DFT results

Compound & Symmetry & System & Method & Remark & Result & lab value \\
\hline
Be$_5$(BF$_4$)$_2$F$_8$ & P-4 & - & r2SCAN & - & mass density 1.39 g/cm3; cohesive energy 5.28 eV atom⁻¹ & - \\
KAgF4 & I4/mcm & - & r2SCAN+rVV10 & - & net magnetization 0.00 μ_B/atom & - \\
LiH$_2$PO$_2$ & C2/m & - & r2SCAN+rVV10 & - & computed E$_g$ (freestanding monolayer) 6.11 eV & - \\
K$_2$Ag$_2$F$_9$ & Cm & - & r2SCAN & - & formation energy from the elements -1.74 eV atom⁻¹ & - \\
Na$_3$TaS$_4$ & P-42$_1$c & - & r2SCAN+rVV10 & - & mass density 3.48 g/cm3; E$_{compound}$ − E$_{competing}$ phases 19 meV per atom; cohesive energy 4.33 eV atom⁻¹ & - \\
K35PtF39 & P4/m & - & r2SCAN+rVV10 & - & mass density 2.65 g/cm3; E$_{compound}$ − E$_{competing}$ phases 30 meV per atom; cohesive energy 3.84 eV atom⁻¹ & - \\
CuAuI$_4$ & P2/c & NSP calculation & HSE06 & - & computed direct gap E$_g$^dir 0.58 eV; mass density 5.25 g/cm3 & - \\
ZrNbOs$_2$(211) slab & Fm-3m & - & r2SCAN & - & work function Φ 3.85 eV & - \\
BeAl$_2$O$_4$ & P6$_3$mc & - & PBE0 & - & computed direct gap E$_g$^dir 9.37 eV; mass density 3.73 g/cm3; E$_{compound}$ − E$_{competing}$ phases 32 meV per atom & BeAl2O4 (Pnma): band gap = 9.0 eV (single crystal, 300 K, estimate from VUV reflection and luminescence excitation spectra); BeAl2O4 (olivine, Pnma): density = 3.69 g/cm³ (single crystal) \\
UNi$_4$B & P6/mmm & - & r2SCAN & the magnetic order is undecided & net magnetization 0.29 μ_B/atom & - \\
Rb3PdF5 & P4/mbm & - & r2SCAN & - & atomic volume 19.6 Å³/atom & - \\
K$_2$MgSiS$_4$ & I-42m & - & HSEsol & - & formation energy from the elements -1.30 eV atom⁻¹ & - \\
KTa(PO$_4$)$_2$ & P-3 & - & r2SCAN & - & compression modulus 19 GPa & - \\
calcite-type GaBO$_3$ & - & - & HSE06 & - & computed direct gap E$_g$^dir 6.36 eV & - \\
LiBiTe$_2$ & P6$_3$mc & - & r2SCAN+rVV10 & - & mass density 6.67 g/cm3; E$_{compound}$ − E$_{competing}$ phases 7 meV per atom; cohesive energy 2.90 eV atom⁻¹ & - \\
Mn$_2$VF$_6$ & P-31m & - & HSE06 & - & computed direct gap E$_g$^dir 3.47 eV; mass density 4.00 g/cm3 & - \\
NaMgH$_2$ & P4/mmm & - & r2SCAN & - & computed direct gap E$_g$^dir 0.70 eV & - \\
PbSb$_2$Te$_4$ & R-3m & - & r2SCAN & - & atomic volume 34.4 Å³/atom & - \\
RbCdIn$_2$P$_3$ & P3m1 & - & r2SCAN & - & mass density 4.50 g/cm3; E$_{compound}$ − E$_{competing}$ phases 36 meV per atom; cohesive energy 2.78 eV atom⁻¹ & - \\
RbKMn$_2$As$_2$ & P4mm & - & r2SCAN & - & maximum magnetic moment on an individual atom 4.10 μ_B; J$_s$ 0.00 T; E(lowest non-FM order) − E(FM) -353.6 meV per magnetic atom & - \\
LaRhTe & F-43m & - & r2SCAN+rVV10 & - & net magnetization 0.00 μ_B/atom & - \\
MnB$_2$ & R-3m & - & r2SCAN & - & computed energy band gap 0.00 eV & MnB2 (P6/mmm): band gap = 0 eV (a metal, no gap) \\
Sr2FeRuO6 & P4/mbm & - & r2SCAN & - & maximum spin polarization of the current over all directions 0.0 %; max. AM spin splitting 0.00 eV; mean altermagnetic spin-splitting energy ⟨ΔE⟩ 0.000 eV; energy of the lowest non-altermagnetic order relative to the lowest altermagnetic order -13.3 meV per magnetic atom & - \\
InAlTe$_2$ & I4/mcm & - & r2SCAN+rVV10 & - & net magnetization 0.00 μ_B/atom & - \\